First-principles data

1. FeMn4Ge3 (space group P4/mmm): DFT-PBEsol cell volume per atom 12 A^3/atom
2. Al4IrSrSi2 (space group P4/mmm, tetragonal): DFT-HSE06 frequency of the lowest Γ-point optical mode (negative values denote imaginary frequencies) 92.54 cm^-1
3. ordered Sb2Se2Te0.5S0.5 (space group P2/m, monoclinic): SCAN+rVV10 formation enthalpy -0.2 eV/atom
4. Ga3InBAs5 (space group Cm, monoclinic): DFT-r2SCAN directionally averaged hole effective mass (harmonic mean) 0.111 m_0, frequency of the highest optical mode at Γ in the computed cell 587.7 cm^-1, mixing energy relative to InGa4As5 and InB4As5 in the Imm2 structure 50.03 meV/atom
5. Sn4CdS3Se2 (space group I4mm), on the lattice of Pb4CdS3Se2: DFT-PBEsol (remark: without LO-TO splitting) highest phonon wavenumber at q = 0 (without LO–TO splitting) 216 cm^-1
6. TaW (space group Fd-3m, cubic), in the unit cell of WMo: DFT-HSE06 calculated Eg 0.0 eV
7. Mg3AgCu2 (space group P-3m1): DFT-r2SCAN formation enthalpy -0.1 eV/atom
8. Hg2Cd3MgSe6 (space group P3m1, trigonal): DFT-PBEsol frequency of the lowest Γ-point optical mode (negative values denote imaginary frequencies) 18.67 cm^-1
9. Al3Rh (space group Pm-3n, cubic): MS-B86bl (remark: doubtful: it includes the strain energy of another functional's geometry) formation enthalpy -0.6 eV/atom
10. Ru2O5 (space group C2/m, monoclinic): DFT-HSE06 electronic density of states near the Fermi level (within about 0.2 eV) 0.134 states/eV per atom
11. FeMn (space group P4/mmm, tetragonal): DFT-r2SCAN electronic density of states near the Fermi level (within about 0.4 eV) 1.460 states/eV per atom, G_Hill 163.6 GPa, isotropic Young's modulus in the Voigt–Reuss–Hill (VRH) scheme 418.2 GPa, VRH Poisson's ratio 0.278, polycrystalline longitudinal sound velocity 7.671 km/s, vt (polycrystal) 4.253 km/s
12. AlNiRuTa (space group F-43m, cubic): DFT-PBEsol average band velocity magnitude at EF 3.208 10⁵ m/s, G_Hill 45.12 GPa, isotropic Young's modulus in the Voigt–Reuss–Hill (VRH) scheme 127.0 GPa, elastic tensor component C11 241.5 GPa, elastic tensor component C12 220.1 GPa, elastic tensor component C44 104.6 GPa
13. Ga5P4Sb (space group Imm2): DFT (LDA) (remark: without LO-TO splitting) highest phonon wavenumber at q = 0 (without LO–TO splitting) 385 cm^-1
14. PbSnGe2Si8 (space group P1, triclinic): DFT-r2SCAN directionally averaged hole effective mass (harmonic mean) 0.153 m_0, frequency of the highest optical mode at Γ in the computed cell 502.2 cm^-1, mixing energy relative to SnGeSi4 and PbGeSi4 in the Cm structure 0.491 meV/atom
15. AlSrF6 (space group Fm-3m, cubic): DFT-HSE06 calculated Eg 0.0 eV
16. Au2AgCoIn2 (space group P-4m2): DFT-HSE06 (remark: not the ground state; without LO-TO splitting) highest phonon wavenumber at q = 0 (without LO–TO splitting) 159 cm^-1
17. ordered Ta0.5Nb1.5CAs (space group P3m1, trigonal), in the unit cell of TaNb3C2P2: DFT-PBEsol calculated Eg 0.0 eV
18. TiAgF6 (space group P-1), +1.5% biaxial strain in the (001) plane, other dimensions held: DFT-HSE06 magnetic moment per atom 0.1 μB/atom
19. ordered Hg0.25Cd0.75S0.25Te0.75 (space group R3m, rhombohedral): OFR2 cell volume per atom 32 A^3/atom
20. Nb3Se2Te4 (space group P3m1, trigonal), pressurized to 4 GPa: r2SCAN+rVV10+SOC electronic density of states near the Fermi level (within about 0.2 eV) 0.932 states/eV per atom
21. Au2SrBa4S7O (space group Cm, monoclinic), +3% (100) biaxial strain, out-of-plane dimension fixed: DFT-HSE06 calculated Eg 1.2 eV
22. ScSe (space group P-6m2, hexagonal): DFT-HSE06 cell volume per atom 20 A^3/atom; vs measured: ScSe (Fm-3m): volume 20.09 Å³/atom (diffraction)
23. BaKAs (space group F-43m, cubic): DFT-HSE06 calculated Eg 1.6 eV
24. orthorhombic Bi2SiO5 (space group Cmc21, orthorhombic), +1.2% shear, axes [001] and [010]: DFT-HSE06 calculated minimum vertical band gap 4.020 eV
25. Ti2Hf3Sc (space group Amm2, orthorhombic): DFT-HSE06 formation enthalpy 0.0 eV/atom
26. ordered In2.5Ga0.5S4 (space group I-4, tetragonal): DFT-r2SCAN (remark: without LO-TO splitting) highest phonon wavenumber at q = 0 (without LO–TO splitting) 320 cm^-1
27. Ga5NP4 (space group R3m, rhombohedral): DFT-PBEsol cell volume per atom 18 A^3/atom
28. ordered Ba0.5Sr0.5Cu2 (space group Immm, orthorhombic): DFT-HSE06 cell volume per atom 24 A^3/atom
29. CuScSi (space group P63/mmc, hexagonal): DFT (LDA) formation enthalpy -0.7 eV/atom
30. ordered Ta2W0.5Mo0.5Ag (space group Amm2, orthorhombic), in the unit cell of Ta4WMoRu2: DFT-PBEsol electronic density of states near the Fermi level (within about 0.2 eV) 0.743 states/eV per atom
31. MgCa2S3 (space group P-3m1, trigonal): DFT-r2SCAN electron band mass 0.45 m_0
32. PdTi8 (space group I4/mmm, tetragonal): DFT-PBEsol formation enthalpy -0.1 eV/atom